First-principles data

Cu5Ge [R32, No. 155], +2.4% biaxial strain in the (0001) plane, other dimensions held by DFT-PBEsol → lowest optical phonon at the zone centre (negative if imaginary) 103.8 cm⁻¹
MgSiO3 post-perovskite [Cmcm], +2% uniaxial strain along [010] by SCAN+rVV10 → volume 8 Å³ per atom [experiment: unstrained MgSiO3 (Pbca): volume 10.42 Å³/atom (diffraction)]
CsZnSb [P6_3/mmc, No. 194] by hybrid DFT (HSE06) → volume 37 Å³ per atom
MgAlB4 [P6/mmm, No. 191], 1 + 1 superlattice by WC → calculated band gap 0.0 eV [experiment: MgAlB4 (phase not stated): band gap 0 eV (a metal, no gap)]
Zr4AlSiN2 [P-6m2, No. 187] by DFT (r2SCAN) → volume 16 Å³ per atom
niobium diarsenide [C2/m, No. 12], +1.5% biaxial strain in the (001) plane, other dimensions held by optPBE-vdW → energy relative to the unstrained cell 7.216 meV/atom, mean in-plane stress, positive in tension 4.141 GPa
Au2Ag2Al [I4/mmm] by LDA+SOC → density of states within about 0.2 eV of the Fermi level 0.272 states/eV per atom
Mg2Cd2SeS3 [P1, No. 1] by DFT (r2SCAN) → volume 24 Å³ per atom
Be2Zn4S2TeSe3 [C2, No. 5] by PET-MAD-S 1.6 (machine-learned potential) → volume 21 Å³ per atom
Sn4Si3Ge [Cm] by hybrid DFT (HSE06) → volume 27 Å³ per atom
Pd2B [Pnnm], +1% uniaxial strain along [001] by PBEsol+SOC → density of states within about 0.2 eV of the Fermi level 0.281 states/eV per atom
FeAuNi [I4mm] by BLYP → density of states within about 0.2 eV of the Fermi level 1.152 states/eV per atom, mean Fermi velocity 2.461 10⁵ m/s, spin polarisation near the Fermi level -74.53 %, largest spin moment on one atom 2.859 μB